Computed values

Crystal & Symmetry & Case & experiment & Method & Remark & Cell volume per atom [Å^3/atom] \\
\hline
MgCdZn$_{2}$O$_{4}$ & P3m1, No. 156 & P3m1 order with 20% unlike pairs & - & PBE & - & 13 \\
hexagonal close-packed La & - & +1% biaxial strain in the (0001) plane & unstrained La (Fm-3m): volume = 37.03 Å³/atom (diffraction) & LDA & - & 33 \\
SrAgSeCl & P4/nmm, No. 129 & - & - & PBE & - & 25 \\
Mn$_{6}$IrFeN$_{2}$ & Fm$\bar{3}$m, No. 225 & -1.2% biaxial strain in the (001) plane & - & PET-OMat-S (machine-learned potential) & - & 11 \\
Mg3Cu3As4 & P-43m & +2% biaxial strain in the (001) plane & - & PET-OMat-S (machine-learned potential) & - & 21 \\
Mo2Nb2CN3 & I4/mmm & at 10 GPa & - & PBEsol & - & 10 \\
Mo$_{3}$N$_{2}$ & R3m, No. 160 & - & - & PBE & - & 11 \\
ordered CoSi$_{0.5}$Ge$_{0.5}$ & Pmc2$_{1}$, No. 26 & - & - & PBE & - & 12 \\
NaAgTe & P4/nmm, No. 129 & - & - & PBE+SOC & - & 26 \\
galaxite (MnAl$_{2}$O$_{4}$) & - & - & - & rigid-ion Morse (force field) & not the ground state & 10 \\
Sr$_{2}$CaMoO$_{6}$ & Fm$\bar{3}$m, No. 225 & at 8 GPa & Sr2CaMoO6 (P21/c) at ambient pressure: volume = 13.79 Å³/atom (diffraction) & PBEsol & - & 13 \\
Hf$_{2}$Ta$_{3}$NbC$_{6}$ & Pm, No. 6 & -3% biaxial strain in the (001) plane & - & MACE-MPA-0 (machine-learned potential) & - & 11 \\